[LDA] NbGaNa8O8 in C2/m: DOS within ~0.4 eV of E_F = 0.257 states/eV per atom
[PBE+U] VScGe2O7 in Cmme: lattice parameter a = 7.584 Å, b-axis lattice constant = 13.21 Å, lattice parameter c = 4.778 Å
[HSE06] Mo2SeTe3 in P3m1, +1.5% biaxial strain in the (0001) plane, other dimensions held: computed direct band gap = 1.071 eV
[PBE] ordered GaP0.2Sb0.8 in R3m: V/N = 28.1 Å3/atom
[PBE] ordered Hf0.25Zr0.75O2 in P-4m2, -0.8% uniaxial deformation along [001]: V/N = 11.3 Å3/atom
[PBEsol] B2Nb2SO7 in Cm, -1% (010) biaxial strain: electron effective mass = 2.11 m₀
[SevenNet-0 (machine-learned potential)] ZnSiO3 in Ibam, initially C2/c: bulk modulus K = 110 GPa; vs experimental value: ZnSiO3 (clinopyroxene P21/c): bulk modulus 68 GPa (high-pressure phase)
[PBEsol] Fe2Co in Fmmm: computed E_gap = 0.00 eV
[HSE06] ordered Hg0.5Zn0.5S0.5Te0.5 in P3m1: computed direct band gap = 0.586 eV
[PET-OMAD-S+D3(BJ) (machine-learned potential)] SnO2 in P6222: V/N = 22.1 Å3/atom; vs experimental value: SnO2 (P42/mnm): volume 11.92 Å³/atom (diffraction)
[CHGNet 0.3.0+D3(BJ) (machine-learned potential)] Ta2O5 in Pmmn, -1% (100) biaxial strain (remark: doubtful: the cell's symmetry or starting geometry may have kept it from a lower structure): V/N = 13.9 Å3/atom; vs experimental value: unstrained Ta2O5 (Pmmm): volume 12.73 Å³/atom (diffraction)
[PBE] Nb3HfSi3Ge in Pm: density = 7.845 g cm⁻³, average distance from each atom to its closest neighbor = 2.548 Å, lattice parameter a = 5.126 Å, b-axis lattice constant = 3.777 Å, lattice parameter c = 6.715 Å, β (conventional cell) = 90.49 °
[PBE] LiKTe in P4/nmm, +2% (001) biaxial strain: strain energy E_s = 2.165 meV per atom, direction-averaged in-plane stress σ_ip (positive for tension) = 0.660 GPa
[r²SCAN] VZrHfN3 in P3m1 (remark: doubtful): formation energy per atom = -1.62 eV atom⁻¹
[PBE+D3(BJ)] LuScO2Br2 in P4mm, -3.6% biaxial strain in the (001) plane: strain perpendicular to the (001) plane = 3.071 %
[r²SCAN+rVV10] ZrMo3N2 in Amm2, at a pressure of 15 GPa: DOS within ~0.2 eV of E_F = 0.547 states/eV per atom
[CHGNet 0.3.0 (machine-learned potential)] Sr3CoIrO6 in R-3c, +4.5% biaxial strain in the (0001) plane: V/N = 14.6 Å3/atom
[LDA] hcp Ir, -1% (0001) biaxial strain: V/N = 13.7 Å3/atom; vs experimental value: unstrained Ir (Fm-3m): volume 14.15 Å³/atom (diffraction)
[rVV10] h-BN in P63/mmc, -1.5% uniaxial deformation along [1-100] (remark: doubtful): m_h* (harmonic average over directions) = 1.150 m₀
[PBE+D3(BJ)] NbSe2 in P63/mmc, at a pressure of 3 GPa: V/N = 19.6 Å3/atom; vs experimental value: NbSe2 (P63/mmc) at ambient pressure: volume 21.44 Å³/atom (diffraction)
[r²SCAN] Ti3NbO8 in P63mc (remark: doubtful): DOS within ~0.4 eV of E_F = 0.318 states/eV per atom
[PBEsol] Ni4CoSi10 in I4/m: DOS within ~0.4 eV of E_F = 0.231 states/eV per atom
[optB88-vdW] ordered TiNCl0.5Br0.5 in Pmm2: V/N = 17.6 Å3/atom
[PBEsol] simple cubic Ge in Pm-3m: lattice parameter a = 2.667 Å, density = 6.361 g cm⁻³, average distance from each atom to its closest neighbor = 2.667 Å, smallest separation between any germanium atom and another atom = 2.667 Å; vs experimental value: Ge (diamond cubic, Fd-3m): density 5.323 g/cm³ (293 K)
[PW91] Ge2Sb2SeSTe3 in Cm (remark: doubtful: the gap is so narrow that the bands may be crossed or inverted): computed E_gap = 0.09 eV
[rigid-ion Morse (force field)] ordered BaZr0.5Ti0.5O3 in P4/mmm, -1% uniaxial deformation along [110]: V/N = 13.7 Å3/atom
[r²SCAN+D3(BJ)-ATM] ordered W0.5Mo0.5Se2 in Pmmn, -4.5% uniaxial deformation along [001]: lowest q = 0 optical phonon frequency ν_opt (minus sign if imaginary) = 21.07 1/cm
[AM05] WSn2 in P6222, on the lattice of WPb2: computed E_gap = 0.00 eV
[TPSS] Y4As2S3 in P-6m2 (remark: doubtful: it includes the strain energy of another functional's geometry): formation energy per atom = -1.72 eV atom⁻¹
[PBEsol] NiS in P4/nmm, at a pressure of 2 GPa: V/N = 15.0 Å3/atom; vs experimental value: NiS (R3m) at ambient pressure: volume 13.96 Å³/atom (diffraction)
[PBE] CaAs2O6 in P-31m: V/N = 12.0 Å3/atom
[PBE] YLaS3 in P3m1 (remark: without LO-TO splitting): highest phonon wavenumber at q = 0 (without LO–TO splitting) = 278 1/cm